{"formula": "Al3P2As", "sg": "C222", "xc": "r2SCAN", "remark": "without LO-TO splitting", "highest zone-center phonon [cm⁻¹]": 447}
{"formula": "SnCdSe", "sg": "P3m1", "xc": "HISS", "remark": "without LO-TO splitting", "highest zone-center phonon [cm⁻¹]": 141}
{"formula": "GaAl2B2N5", "sg": "Cm", "case": "+5.4% shear strain between [001] and [010]", "xc": "PET-MAD-S 1.6 (machine-learned potential)", "remark": "without LO-TO splitting", "highest zone-center phonon [cm⁻¹]": 1020}
{"formula": "In2HgCu2Se3S2", "sg": "Cm", "xc": "PBEsol", "remark": "without LO-TO splitting", "highest zone-center phonon [cm⁻¹]": 312}
{"formula": "ZnMoO4 (zinc molybdate)", "sg": "P2_1/c", "xc": "HISS", "remark": "without LO-TO splitting", "highest zone-center phonon [cm⁻¹]": 1075, "experiment": "ZnMoO4 (P2/c): highest zone-centre phonon 878 cm⁻¹ (powder, FT-Raman)"}
{"formula": "cesium sodium iron chloride double perovskite", "xc": "HSE06", "remark": "without LO-TO splitting", "highest zone-center phonon [cm⁻¹]": 287, "experiment": "highest zone-centre phonon 299.7 cm⁻¹ (single crystal, 110 K, polarised Raman scattering)"}
{"formula": "ε-bismuth oxide", "case": "-3% equibiaxial strain in (100)", "xc": "r2SCAN", "remark": "without LO-TO splitting", "highest zone-center phonon [cm⁻¹]": 620}
{"formula": "Mg3Y6Cu2Ni", "sg": "Cmmm", "case": "+1% biaxial strain in the (010) plane, other dimensions held", "xc": "PET-OMat-S (machine-learned potential)", "remark": "without LO-TO splitting", "highest zone-center phonon [cm⁻¹]": 223}
{"formula": "NiRu3Mo2", "sg": "P3m1", "case": "shear strain of +0.75% between the [11-20] and [1-100] directions", "xc": "r2SCAN", "remark": "without LO-TO splitting", "highest zone-center phonon [cm⁻¹]": 250}
{"formula": "Al2Mg2Se3Te2", "sg": "P-3m1", "xc": "PET-OMAD-S+D3(BJ) (machine-learned potential)", "remark": "without LO-TO splitting", "highest zone-center phonon [cm⁻¹]": 468}
{"formula": "GaBP2", "sg": "P3m1", "xc": "HSE06", "remark": "without LO-TO splitting", "highest zone-center phonon [cm⁻¹]": 759}
{"formula": "Sc2Ba3O7", "sg": "I4/mmm", "xc": "PBEsol", "remark": "without LO-TO splitting", "highest zone-center phonon [cm⁻¹]": 519}
{"formula": "ZnZr2ScN", "sg": "P4/mmm", "xc": "LDA", "remark": "without LO-TO splitting", "highest zone-center phonon [cm⁻¹]": 625}
{"formula": "Ag2BaSi2", "sg": "I4/mmm", "case": "-1% equibiaxial strain in (110)", "xc": "PBEsol", "remark": "without LO-TO splitting", "highest zone-center phonon [cm⁻¹]": 360}
{"formula": "Al2In2N3P", "sg": "Cm", "case": "ε_[001] = +0.5%, uniaxial", "xc": "r2SCAN", "remark": "without LO-TO splitting", "highest zone-center phonon [cm⁻¹]": 685}
{"formula": "LiFeHf2O6", "sg": "R3", "case": "on the lattice of LiFeTi2O6", "xc": "PBEsol", "remark": "without LO-TO splitting", "highest zone-center phonon [cm⁻¹]": 763}
{"formula": "CaAl2O4 (monocalcium aluminate)", "sg": "P2_1/m", "case": "+0.8% equibiaxial strain in (001)", "xc": "r2SCAN", "remark": "without LO-TO splitting", "highest zone-center phonon [cm⁻¹]": 733}
{"formula": "PoCl", "sg": "C2/m", "case": "+1.5% equibiaxial strain in (001)", "xc": "HSE06+D3(BJ)", "remark": "without LO-TO splitting", "highest zone-center phonon [cm⁻¹]": 266}
{"formula": "InCu2LaO4", "sg": "P-3m1", "case": "-3% equibiaxial strain in (0001)", "xc": "r2SCAN", "remark": "without LO-TO splitting", "highest zone-center phonon [cm⁻¹]": 714}
{"formula": "V2Ta2CN", "sg": "P3m1", "xc": "PBEsol", "remark": "without LO-TO splitting", "highest zone-center phonon [cm⁻¹]": 676}
{"formula": "half-Heusler RuZrTe", "xc": "HSE06", "remark": "without LO-TO splitting", "highest zone-center phonon [cm⁻¹]": 219}
{"formula": "RhTlLi2O4", "sg": "P2/m", "xc": "r2SCAN", "remark": "without LO-TO splitting", "highest zone-center phonon [cm⁻¹]": 486}
{"formula": "ZnInZr6", "sg": "Pm-3", "xc": "SevenNet-l3i5 (machine-learned potential)", "remark": "without LO-TO splitting", "highest zone-center phonon [cm⁻¹]": 167}
{"formula": "ReK2RbO4", "sg": "I-4", "case": "pressurized to 5 GPa", "xc": "r2SCAN", "remark": "without LO-TO splitting", "highest zone-center phonon [cm⁻¹]": 886}